Experimentally, InTe (P63/mmc) has a band gap of 2.1 eV (film, 1 layer, scanning tunnelling spectroscopy). When a 2D sheet of InTe (R3m) (3 layers thick) is calculated with PBEsol+D3(BJ), the computed min. direct gap is 0.713 eV.